Formula, Space group, System, Method, Remark, Volume [Å³/atom], observed
PdCo8 intermetallic, I4/mmm, under biaxial strain of +3% in the (001) plane, HSEsol, "doubtful: the cells may be in different spin or electronic states, so their differences needn't come from the stated change", 11.8, -
rubidium iron sulfide (RbFeS2), C2/c, -, r2SCAN, -, 27.1, -
SrPd2Pt2Ag, Imm2, -, r2SCAN+SOC, -, 18.4, -
Ti2WIn intermetallic, P4/mmm, uniaxial strain ∥ [110]: +3%, HSE03+SOC, -, 17.6, -
MgIr2Sn2 intermetallic, P-3m1, under biaxial strain of -1.5% in the (11-20) plane, PBEsol, -, 18.4, -
Ta3NbRe2, P4/mmm, -, HSE06, -, 16.7, -
Al2InNP2, Imm2, under biaxial strain of +1.5% in the (001) plane, LDA, -, 18.0, -
GaIn3TeS3, Pm, under biaxial strain of +0.5% in the (001) plane, r2SCAN, -, 26.4, -
Ti4W5 intermetallic, P-3m1, -, r2SCAN, -, 16.0, -
In4N2PAs, I-4, under biaxial strain of +1.5% in the (001) plane, optB88-vdW, -, 21.3, -
hafnium niobium tantalum germanide (Hf3NbTa4Ge4), Amm2, -, HSE06, -, 18.0, -
HfTiCSb, P63mc, -, BEEF-vdW, -, 16.3, -
indium aluminum selenide (InAlSe3), C2/m, 1.5 GPa, HSE06+D3(BJ), -, 24.2, -
magnesium cadmium oxide (Mg3CdO4), Pmmm, -, PET-OMat-S+D3(BJ) (machine-learned potential), -, 10.5, -
AgSnF6, P-1, +3% biaxial strain in the (001) plane, LDA, -, 13.3, unstrained AgSnF6 (P-1): volume 14.73 Å³/atom (diffraction)
BeTe, P42/mnm, +2% uniaxial strain along [110], GFN1-xTB (tight binding), -, 22.8, -
HfZrO4, I41/a, -, PET-OMAD-S (machine-learned potential), -, 11.0, -
Ti2SSeTe2, P3m1, -, rVV10, -, 24.8, -
aluminum hafnium nitride (AlHf4N4), I4/m, -, PBEsol, -, 12.1, -
Cd2BiSbO6, R-3, -, r2SCAN, -, 14.2, -
Ti2W4C3Si3, P3m1, -, LDA, -, 12.3, -
ZnPbSSe, P63mc, 1 GPa, rVV10, -, 25.8, -
PbCl2 (lead chloride), P21/m, under biaxial strain of +0.5% in the (100) plane, HSE06, -, 30.5, unstrained PbCl2 (Pnma): volume 25.91 Å³/atom (diffraction)
Zr5Sn intermetallic, Cmmm, -, r2SCAN, -, 22.7, -